DFT results

According to DFT (r2SCAN), the (10-12) surface of Y4GaN3 (space group P63/mmc) has a WF of 2.84 eV. At the DFT (r2SCAN) level, LuScO3 (lutetium scandate) (space group Ibca, #73) shows a formation energy of -3.84 eV/atom. At the r²SCAN+rVV10 level, Ir2Os (112) (space group P4/mmm, #123) shows a surface energy σ of 3.39 J m⁻². According to hybrid DFT (HSE06), Cu2ScSe3TeY (space group P3m1, #156) has a calculated direct gap Eg^dir of 1.67 eV, a calculated band gap including spin-orbit coupling of 1.10 eV, a ρ of 5.47 g/cm³ and an E_compound − E_competing phases of 74 meV atom⁻¹. According to DFT (r2SCAN), KMo4S8 (space group P-1, #2) has a formation energy of -0.98 eV/atom. At the DFT (r2SCAN) level, CoHf2 (space group Fd-3m, #227) shows a bulk modulus B of 142 GPa. At the r²SCAN+U level, MnO5Te (space group P21/c, #14) shows a magnetization M of 0.00 μ_B/atom. According to r²SCAN+U, CrF8Fe8Mg3O32S8 (space group P-1, #2) has a mean atomic volume of 12.2 Å^3/atom. According to DFT (r2SCAN), Li5CoN3 (space group Imm2) has a mean atomic volume of 8.9 Å^3/atom. At the r²SCAN+rVV10 level, As35Ga17In18MnSe (space group Pm, #6) shows a mean atomic volume of 25.3 Å^3/atom. According to DFT (r2SCAN), Ni2RuV5 (space group Pmm2, #25) has a ρ of 7.81 g/cm³, an E_compound − E_competing phases of 91 meV atom⁻¹, an energy of cohesion of 5.05 eV/atom and a density of states at the Fermi energy of 1.00 per eV per atom. At the r²SCAN+rVV10 level, IrSiSr2 (001) (space group Amm2, #38) shows a surface energy σ of 0.58 J m⁻². According to r²SCAN+rVV10, Ba4P2S (space group Pnma, #62) has a magnetization M of 0.00 μ_B/atom. According to r²SCAN+rVV10, Ga2MgN4Si (112) (space group I-42m, #121) (remark: may be polar) has a surface energy σ of 3.00 J m⁻². According to DFT (r2SCAN), B2KO5TlZn (space group P-1, #2) has a ρ of 4.52 g/cm³, an E_compound − E_competing phases of 32 meV atom⁻¹ and an energy of cohesion of 5.18 eV/atom. According to DFT (r2SCAN), AcNi2Sb2 (space group P4/nmm, #129) has a formation energy of -0.71 eV/atom. According to DFT (r2SCAN), the (10-10) surface of ScGa3 (space group P63/mmc) has a surface energy σ of 0.90 J m⁻². According to DFT (r2SCAN), a neutral oxygen vacancy in Ca2O6PbZr (space group P-1, #2) has a ΔM_tot per vacancy of 0.00 μB. At the DFT (r2SCAN) level, the (010) surface of Cu2SbAsTe2 (space group Pmn21) (slab: large) shows a DFT-r2SCAN adsorption energy of atomic hydrogen of 0.74 eV. At the PET-OMat corrected by r²SCAN, by classical dynamics level, Ba3IrO6 (space group C2/m) (remark: an upper limit) shows a base-10 logarithm of the oxygen tracer diffusivity D* (or its upper bound) at 1200 K and 2% vacancies on the O sublattice, by MD using a DFT-corrected machine-learning potential of -8.47 cm²/s and a log₁₀ of the 1200 K O ionic conductivity σ (O vacancy fraction 2%, may be an upper limit) of -3.15 log₁₀ of S/cm. Measurements on Bi2S3 (Pnma) find a Young's modulus of 41.5 GPa. At the DFT (r2SCAN) level, Bi2S3 (bismuth sulfide) (space group R-3m, #166) shows a modulus of rigidity (G) of 15 GPa and an elastic modulus of 37 GPa. According to r²SCAN+rVV10 with independent particles and HSE06's gap, at long wavelengths, CsF6In2K (space group Pc, #7) (gap: HSE06, wavelength: 589, thickness: 500) has a n(0) (IPA) of 1.62 and a Δn(ω→0) in the IPA of 0.016. According to DFT (r2SCAN), Mg2Zn (space group P-3, #147) has a formation energy of -0.05 eV/atom. According to DFT-PBEsol, Nb2O3V (space group P4/mmm, #123) (remark: the magnetic order is undecided) has a magnetization M of 0.05 μ_B/atom.